Simulation summary

Calculations on alpha-VIr (Cmmm) with RPA@r2SCAN yield an E_f of -0.59 eV per atom. With BEEF-vdW, we obtain for Zr5NbAu2 (P-4m2) an E_f of -0.26 eV per atom. Calculations on trigonal Cd5HgS4Se2 (P-3m1, trigonal) with AM05 (remark: doubtful: it includes the strain energy of another functional's geometry) yield an E_f of -0.43 eV per atom. Calculations on tetragonal Ru-Cu compound RuCu (P4mm, tetragonal) with PBEsol yield an E_f of 0.25 eV per atom. With r2SCAN, we obtain for tetragonal NaAgZnSnS4 (I-4, tetragonal) an E_f of -0.73 eV per atom. Calculations on Zr5MoC2N4 (P-6m2) with r2SCAN yield an E_f of -1.25 eV per atom. With r2SCAN, we obtain for monoclinic ordered Zr0.5Ti0.5TaSi (Cm, monoclinic) an E_f of -0.67 eV per atom. Calculations on Rb2AuI (Cmcm) with r2SCAN+SOC yield an E_f of -1.03 eV per atom. With LDA, we obtain for monoclinic ScSn3C3N (Pm, monoclinic) (remark: doubtful: it includes the strain energy of another functional's geometry) an E_f of 0.22 eV per atom. Calculations on orthorhombic Ti-W-Zn compound Ti3W2Zn (Cmmm, orthorhombic) with WC (remark: doubtful: it includes the strain energy of another functional's geometry) yield an E_f of -0.07 eV per atom. Calculations on orthorhombic lanthanum osmium boride (LaOs2B2) (Fddd, orthorhombic) with PBEsol yield an E_f of -0.41 eV per atom. Calculations on monoclinic Sc-Mn-Ru-Sn compound Sc4Mn5RuSn2 (C2/m, monoclinic) with PET-OMat-S (machine-learned potential) yield an E_f of -0.13 eV per atom. Calculations on MoRh6Sn (P4/mmm) with PBEsol yield an E_f of -0.30 eV per atom. With PBEsol, we obtain for tetragonal ordered Cs0.5K0.5HI2 (I422, tetragonal) an E_f of -0.94 eV per atom. With r2SCAN, we obtain for orthorhombic Zr-Ga-Al compound ZrGaAl (Pmma, orthorhombic) an E_f of -0.52 eV per atom. With r2SCAN, we obtain for cubic Hf-Au-Cu compound HfAuCu4 (F-43m, cubic) an E_f of -0.28 eV per atom. Calculations on rhombohedral potassium yttrium indium iodide (KYIn2I6) (R3, rhombohedral) with PBEsol yield an E_f of -1.19 eV per atom. With r2SCAN, we obtain for pyrite-type ruthenium dioxide an E_f of -1.12 eV per atom. Experiment gives RuO2 (P42/mnm) a formation enthalpy of -305.1 kJ/mol (298 K, Kubaschewski thermochemical tables). Calculations on rhombohedral BaAl2B2O7 (R32, rhombohedral) with OFR2 (remark: doubtful: it includes the strain energy of another functional's geometry) yield an E_f of -2.52 eV per atom. Calculations on tetragonal V-Pt compound VPt (P4/mmm, tetragonal) with PBEsol yield an E_f of -0.58 eV per atom. Calculations on orthorhombic ruthenium tin silicide (Ru3Sn2Si) (Cmmm, orthorhombic) with SevenNet-l3i5 (machine-learned potential) (remark: doubtful: it relaxed to a cell whose proportions differ from the given one's by over 8%) yield an E_f of -0.17 eV per atom. Calculations on rhombohedral CdIn4Sb4Se (R3m, rhombohedral) with r2SCAN yield an E_f of -0.33 eV per atom. With PBEsol, we obtain for cubic Nb-Ta compound NbTa2 (Fd-3m, cubic) an E_f of 0.17 eV per atom. With RPA@r2SCAN, we obtain for α-ditungsten carbide (P-3m1, trigonal) an E_f of 0.02 eV per atom. When W2C (P-3m1) is measured, the formation enthalpy is -26.4 kJ/mol (298 K).